Computed values

| Compound | Space group | Case | experiment | Theory | Result |
|---|---|---|---|---|---|
| NaCaIn2Se4 | I-4m2 | - | - | r²SCAN+rVV10 | net spin moment 0.00 μB/atom |
| TlAuCl4 | P4/mcc | - | - | r²SCAN+rVV10 | calculated bandgap energy 1.14 eV |
| Sr₃MnN₃ | P6₃/m | wavelength: 800, thickness: 10 | - | r2SCAN meta-GGA | CIELAB a* -1; b* value -1; CIE 1976 a,b chroma 1; α_sol (flat surface) 74 %; T_vis (daylight, 10 nm thick film) 62 %; spectral bandwidth of optical hyperbolicity 0.59 eV |
| RbYZnS₃ | Cmcm | - | - | r2SCAN meta-GGA | r2SCAN high-frequency relative permittivity 4.46 |
| TcRhSi₂ | Fm-3m | - | - | r2SCAN meta-GGA | net spin moment 0.00 μB/atom |
| Li₂IBr | P4mm | - | - | r²SCAN+D4 | net spin moment 0.00 μB/atom |
| LiPdSb | Cmcm | - | - | a learned potential, which relaxed it where DFT didn't | MLFF-relaxed volume 18.50 Å^3/atom; E_form (relaxed and evaluated with an ML potential) -0.616 eV/atom; MLIP hull distance at the MLIP-optimized geometry 31 meV atom⁻¹ |
| Cs2NaBiCl6 | Fm-3m | - | - | r²SCAN, of the electrons alone, at long wavelengths | refractive index 1.710; birefringence Δn 0.000 |
| AuTlPb | Fmmm | - | - | r2SCAN meta-GGA | density 12.88 g/cm^3; energy relative to the most stable decomposition products 20 meV atom⁻¹; cohesive energy per atom 2.83 eV/atom; density of states at the Fermi energy 0.38 per eV per atom |
| TaTc2Ge | Fm-3m | - | - | r2SCAN meta-GGA | density 12.50 g/cm^3; cohesive energy per atom 6.45 eV/atom; density of states at the Fermi energy 0.517 per eV per atom |
| LiGeBO₄ | I-4 | - | volume = 9.99 Å³/atom (diffraction) | r²SCAN+rVV10 | volume 9.9 Å^3/atom |
| RaAcTl₂ | P4/mmm | - | - | r2SCAN meta-GGA | density 9.27 g/cm^3; cohesive energy per atom 2.74 eV/atom; density of states at the Fermi energy 0.74 per eV per atom |
| monoclinic MoO₂ | - | - | formation enthalpy = -586 kJ/mol (monoclinic, 298 K) | r2SCAN meta-GGA | formation energy per atom -2.07 eV/atom |
| Ru₂MoGa | Fm-3m | - | - | r2SCAN meta-GGA | formation energy per atom -0.17 eV/atom |
| Tl₂BrF | R-3m | - | - | rev-vdW-DF2 | net spin moment 0.00 μB/atom |
| CsPb₂Ta₃O₁₀ | Amm2 | gap: HSE06, wavelength: 589, thickness: 500 | - | r²SCAN with independent particles and HSE06's gap | independent-particle electronic dielectric constant 4.53 |
| Ir₄Zn₃Ge | Im-3m | - | - | r²SCAN, quasi-harmonic to first order | r2SCAN-calculated average linear thermal expansivity at room temperature 10.0 ppm/°C; mean αL (r²SCAN, 300–1000 K) 10.3 ppm/°C; r2SCAN-calculated mean Grüneisen constant at room temperature 2.45; isochoric temperature derivative of pressure at room temperature from r2SCAN 7.12 MPa/K |
| CuAl4 | P4/mcc | - | - | PBEsol with the coupling to phonons | linear specific heat coefficient 7.48 mJ/(mol K²) |
| La₄PdTl₁₂ | Im-3m | - | - | r2SCAN meta-GGA | mean linear thermal expansion coefficient at room temperature within the full quasi-harmonic approximation (r2SCAN) 23.5 ppm/°C; fraction of the positive thermal expansion cancelled by negative-Grüneisen phonons at room temperature (r2SCAN) 0.0 % |
| Ru₃GaSiP | P2₁2₁2₁ | - | - | r²SCAN with spin-orbit coupling | ΔE_valley (VBM, r2SCAN) 0.000 meV |
| Pd₄InPbBi₂ | Cm | - | - | r²SCAN, from the optical spectrum | Drude plasma energy ħω_p 4.28 eV |
| BaB₂C₅ | C2 | - | - | r2SCAN meta-GGA | calculated direct band gap 0.41 eV |
| Li₂Mg₂Se₃ | R-3m | - | - | HSE06+D3 | formation energy per atom -1.47 eV/atom |
| CH₃NH₃F | R3m | - | - | BSE on r²SCAN | N K-edge linear dichroism 6.466 Mb; energy of the first N K-edge peak below the conduction band minimum (BSE) 0.9 eV |